Computed values

crystal & space group & theory & formation energy [eV per atom] & lab value \\
\hline
silver gold selenide Ag3AuSe2 & R-3c, no. 167 & MACE-MPA-0 (machine-learned potential) & -0.05 & Ag3AuSe2 (I4132): formation enthalpy = -77 kJ/mol (at 298 K, by galvanic cell measurements) \\